Al2Mg (space group Fd-3m, No. 227) was studied in r²SCAN, where its volume equals 18.3 Å³ per atom.

When Cl3V (R-3) is measured, the band gap is 2.08 eV (film, 1 layer, 4.3 K, scanning tunnelling spectroscopy). Within r²SCAN+U+rVV10, Cl3V (space group P63/mcm, No. 193) is found to have a calculated band gap of 1.46 eV.

MnPtSTe2 (space group P-3m1, No. 164) was studied in r²SCAN+rVV10, where its net moment equals 0.00 μB per atom.

Within GGA-PBE, GaPd2Zr (space group P63/mmc, No. 194) is found to have a density of 8.91 g/cm³, an energy above competing phases of 14 meV/atom, a cohesive energy of 4.81 eV/atom and a states at Fermi level of 0.69 per eV per atom.

Experiment gives CaF6Si (tetragonal) a density of 2.662 g/cm³. Within r²SCAN0, CaF6Si (space group Fm-3m, No. 225) is found to have a calculated least direct gap of 11.04 eV, a density of 2.52 g/cm³ and an energy above competing phases of -77 meV/atom.

Within r²SCAN+U, Cs2MnO3 (space group C2, No. 5) is found to have a calculated least direct gap of 0.76 eV.

Within GGA-PBE, ClCsFe2O3 (space group R3m, No. 160) is found to have a volume of 25.6 Å³ per atom.

Within GGA-PBE, B2CaCoRu2 (space group Cmmm, No. 65) is found to have a largest atomic moment of 0.42 μB, a magnetisation of 0.00 T, a size of the spin polarisation at Fermi level of 0.0 % and a lead of parallel spins over the best other order of -2 meV per magnetic atom.

Within r²SCAN, B2Li2O5Zn (space group Cm, No. 8) is found to have a density of 3.20 g/cm³, an energy above competing phases of 53 meV/atom and a cohesive energy of 5.45 eV/atom.

β-H2NiO2 was studied in HSE06, where its net moment equals 0.00 μB per atom.

SrLaMnO4 (space group Cmcm) was studied in r²SCAN+U, where its calculated band gap equals 0.00 eV.

Within r²SCAN, Fe3Li3O12Te2 (space group P2, No. 3) is found to have a net moment of 0.25 μB per atom.

Within GGA-PBE, Co3Mn2Sb2 (space group R3m, No. 160) is found to have a volume of 14.7 Å³ per atom.

CaCl6Cs2Eu (space group Fm-3m, No. 225) was studied in r²SCAN+rVV10, where its volume equals 32.8 Å³ per atom.

Cr2MnO6 (space group P42/mnm, No. 136) (transition: Curie) was studied in PBE linear response, where its Curie-Weiss temperature by linear response equals 131 K.

Within HSE06, NbO4Rh (space group Imma, No. 74) is found to have a calculated band gap of 1.88 eV.

Within GGA-PBE, CeRh4In3 (space group Cmmm) is found to have a calculated band gap of 0.00 eV.

ordered ThSe0.5S1.5 (space group Pmc21, No. 26) was studied in rev-vdW-DF2, where its density equals 7.73 g/cm³.

Within r²SCAN+rVV10, Mg2ZnP2 (space group P2/m) is found to have a volume of 18.2 Å³ per atom.

ZnScGaO4 (space group R3m) was studied in HSE06, where its volume equals 11.3 Å³ per atom.

Within r²SCAN, InMo3Te3 (space group P63/m, No. 176) is found to have a density of 7.10 g/cm³, an energy above competing phases of -8 meV/atom and a cohesive energy of 4.02 eV/atom.

When AlH4K (I41/a) is measured, the volume is 15.62 Å³/atom (diffraction). AlH4K (space group P42/nmc, No. 137) was studied in HSE06, where its volume equals 16.7 Å³ per atom.

Within HSE06, S2Zr (space group P42/nmc, No. 137) is found to have a calculated least direct gap of 3.21 eV.

Within DD-r²SCANH with spin-orbit coupling, TlSrHfTaO6 (space group F-43m) is found to have an excess of the least direct gap over the band gap by DD-r2SCANH of 0.36 eV.

Within r²SCAN, IrPSe (space group Pca21, No. 29) is found to have a shear modulus of 122 GPa and a Young's modulus of 299 GPa.

LiNiF3 (space group R-3) was studied in r²SCAN+U, where its density equals 3.95 g/cm³.

As2CsCu3Mn (space group P21/m, No. 11) was studied in r²SCAN+rVV10, where its net moment equals 0.00 μB per atom.

Within r²SCAN, As3Nb2Ti2 (space group I213, No. 199) is found to have a density of 7.17 g/cm³, an energy above competing phases of 79 meV/atom, a cohesive energy of 5.21 eV/atom and a states at Fermi level of 0.73 per eV per atom.

Within GGA-PBE, BaLu3NO4 (space group Cmc21, No. 36) is found to have a net moment of 0.00 μB per atom.

Ti5CrSb2 (space group I4/mcm) was studied in r²SCAN, where its net moment equals 0.00 μB per atom.

In experiments on HoN (Fm-3m), the smallest direct gap is 1.48 eV (film, optical spectroscopy). Within HSE06, HoN (space group Fm-3m) (remark: 4f levels left out) is found to have a calculated least direct gap of 1.32 eV.

FeSiO3 (space group C2/c) was studied in r²SCAN+U, where its spin polarisation of a current along its best direction equals 0.0 %, its largest altermagnetic splitting equals 0.00 eV and its mean altermagnetic splitting equals 0.000 eV.